With DFT-HSE06, we obtain for Ti2PSb (P63/mmc) (-1% uniaxial strain along [11-20]) a volume of 17.5 Å³/atom.
With rVV10, we obtain for triclinic C₁₀H₄O₂S₄ (P-1, No. 2) a volume of 12.7 Å³/atom. In experiments on C10H4O2S4 (P-1), the volume is 12.97 Å³/atom (173 K, diffraction).
Calculations on cubic Ru₇Al (Fm-3m, No. 225) with DFT-r2SCAN yield a volume of 13.6 Å³/atom.
With DFT-HSE06, we obtain for orthorhombic Sr₄AuZn₃ (Pmm2, No. 25) (-3% biaxial strain in the (001) plane) a volume of 31.3 Å³/atom.
With DFT-PBEsol, we obtain for Au2ZnGa3 (Pn-3m) a volume of 18.4 Å³/atom.
With EAM (force field), we obtain for CaF2-type platinum dialuminide (+1% uniaxial strain along [111]) a volume of 16.9 Å³/atom. Experimentally, unstrained PtAl2 (Fm-3m) has a volume of 17.20 Å³/atom (diffraction).
Calculations on SrAuS2 (C2/m) with MACE-MPA-0 (machine-learned potential) yield a volume of 25.5 Å³/atom.
Calculations on trigonal Pt₂Al₃ (P-3m1, No. 164) (-1.2% uniaxial strain along [0001]) with PET-OMat-S (machine-learned potential) yield a volume of 16.2 Å³/atom.
With DFT-PBEsol, we obtain for CeFeSi2 (Cmcm) a volume of 16.5 Å³/atom.
Calculations on tetragonal ordered NiGe₀.₅Si₀.₅ (P4/nmm, No. 129) with DFT-PBEsol yield a volume of 12.1 Å³/atom.
With DFT-r2SCAN, we obtain for orthorhombic MgSnCSe (Pmm2, No. 25) a volume of 20.8 Å³/atom.
Calculations on MnCo2Pt9 (P4/mmm) with PET-OMat-S (machine-learned potential) yield a volume of 14.8 Å³/atom.
With rev-vdW-DF2, we obtain for monoclinic VSn₂S₂Se₄ (C2/m, No. 12) a volume of 23.3 Å³/atom.
Calculations on O3-NaCoO2 (R-3m) (-1% uniaxial strain along [1-100]) with DFT-PBEsol yield a volume of 9.2 Å³/atom.
Calculations on Ti5Zn2 (C2/m) with DFT-PBEsol yield a volume of 15.5 Å³/atom.
Calculations on tetragonal InY₂Pd₃ (P4/mmm, No. 123) with DFT (LDA) yield a volume of 19.0 Å³/atom.
Calculations on tetragonal Au₄CuIn₄ (I-42m, No. 121) with MACE-MPA-0 (machine-learned potential) yield a volume of 21.3 Å³/atom.
Calculations on K3TeO3F3 (R3) with GAM yield a volume of 17.9 Å³/atom.
With PET-OMat-S (machine-learned potential), we obtain for VRu3 (Imm2) a volume of 13.7 Å³/atom.
Calculations on Ga6NP5 (P3m1) (-0.5% biaxial strain in the (0001) plane) with DFT-r2SCAN yield a volume of 18.6 Å³/atom.
With TM, we obtain for cubic Ba₂PtNiS₆ (Fm-3m, No. 225) (at 3 GPa) a volume of 20.2 Å³/atom.
Calculations on trigonal CsAlAsH (P3m1, No. 156) (+1.6% biaxial strain in the (0001) plane) with DFT (LDA) yield a volume of 23.7 Å³/atom.
Calculations on CsCl-type RuGa (+0.75% biaxial strain in the (001) plane) with DFT-HSE06 yield a volume of 13.5 Å³/atom. In experiments on unstrained RuGa (Pm-3m), the volume is 13.64 Å³/atom (diffraction).
With DFT-HSE06, we obtain for cubic BiTlF₆ (Fm-3m, No. 225) a volume of 21.5 Å³/atom.